Computed values

CoNiAs2 [P-3m1] by vdW-DF2 => minimum optical phonon frequency ω_min at the Γ point (imaginary modes negative) 82.81 cm^-1
Sr3HfTi2O9 [Cmmm], +1% biaxial strain in the (001) plane by MACE-MPA-0 (machine-learned potential) => elastic strain energy 2.761 meV per atom, average in-plane normal stress (+ tensile, − compressive) 3.341 GPa
NbC [P63/mmc] by TPSS => average DOS within approximately ±0.2 eV of the Fermi level 0.517 states/eV per atom, average band velocity magnitude at EF 4.239 10⁵ m/s
RbPb2Cl5 [I4/mcm], at 3 GPa by r²SCAN0 => theoretical direct band gap 5.697 eV [measured: RbPb2Cl5 (monoclinic, P21/c) at ambient pressure: band gap = 4.83 eV]
MgCdZn2O4 [Pmm2], -3% biaxial strain in the (100) plane by MACE-MPA-0 (machine-learned potential) => V/N 12.9 Å3/atom
hexagonal Y2O3 [P-3m1] by optB88-vdW => V/N 13.7 Å3/atom [measured: Y2O3 (Ia-3): volume = 14.89 Å³/atom (diffraction)]
WMoSe2Te2 [P-6m2], under biaxial strain of -0.75% in the (0001) plane by optB88-vdW => elastic strain energy 1.517 meV per atom, average in-plane normal stress (+ tensile, − compressive) -1.331 GPa
Ba2PbTiO6 [Fm-3m] by PBE (remark: doubtful) => orientationally averaged effective hole mass (harmonic average) 1.227 m0
PdNi [R-3m], under biaxial strain of +0.75% in the (0001) plane by MEAM (force field) => V/N 13.3 Å3/atom
SnSi6Ge7 [C2] by PET-OMAD-S (machine-learned potential) => V/N 22.1 Å3/atom
Ba2CaSn3O9 [P4/mmm] by PBE => volumetric mass density 6.322 g cm⁻³, average nearest-neighbour interatomic distance 2.232 Å, cell parameter a 4.148 Å, c lattice constant 12.44 Å, Sn-site bond length averaged over the 6 nearest neighbours 2.074 Å
rock-salt NaBr [Fm-3m], at 8 GPa by PBEsol (remark: without LO-TO splitting) => top zone-centre optical mode 221 cm^-1 [measured: NaBr (Fm-3m): highest zone-centre phonon = 135 cm⁻¹ (film, far-infrared transmission)]
LaPdGa2 [Cmmm], -1% [001] uniaxial strain by PBE => V/N 21.6 Å3/atom
Ti2PtNiSn2 [R3m], at the lattice parameters of Zr2PtNiSn2 by PBEsol => average nearest-neighbour interatomic distance 2.647 Å, average first-shell bond length around the Ti site 2.846 Å
TiNbSi2 [Pmmm] by PET-MAD-S 1.6 (machine-learned potential) (remark: without LO-TO splitting) => top zone-centre optical mode 399 cm^-1
pyrite-type GeO2 by HSE06 => theoretical direct band gap 2.368 eV [measured: GeO2 (rutile, P42/mnm): band gap = 4.68 eV (10 K, optical absorption)]